First-principles data

## trigonal MoCrC2 in P-3m1
MACE-MPA-0 (machine-learned potential) results
elastic constant C44: 205.1 GPa
Poisson's ratio (Hill average): 0.291
longitudinal speed of sound in a polycrystal: 9.370 km/s
transverse speed of sound in a polycrystal: 5.090 km/s
elastic Debye temperature: 798.7 K

## orthorhombic ordered Si0.125Ge0.875 in Amm2, uniaxially strained by +1% along [010]
r²SCAN results
volume: 22.7 Å³ per atom

## rhombohedral Cr2NF in R-3m
GGA-PBE results
remark: doubtful
calculated band gap: 0.00 eV

## rhombohedral ordered Mg0.4Zn0.6O in R3m
MACE-MPA-0 (machine-learned potential) results
lowest optical phonon at the zone centre (negative if imaginary): 61.82 cm⁻¹

## germanium disulfide (GeS2), free-standing 2D crystal, uniaxial ΔL/L_0 = +3% along the in-plane direction orthogonal to a shortest lattice vector
HSE06@PBE results
ionization potential: 6.34 eV

## trigonal Mg2CdZnO4 in P3m1, under an applied pressure of 3 GPa
PBE+U results
remark: doubtful
static dielectric constant: 7.9

## simple cubic Bi in Pm-3m
LDA results
volume: 33.1 Å³ per atom
measured: Bi (R-3m): volume 35.07 Å³/atom (78 K, diffraction)

## tetragonal LaTiO2S in P4/mmm, under an applied pressure of 8 GPa
AM05 results
calculated band gap: 0.00 eV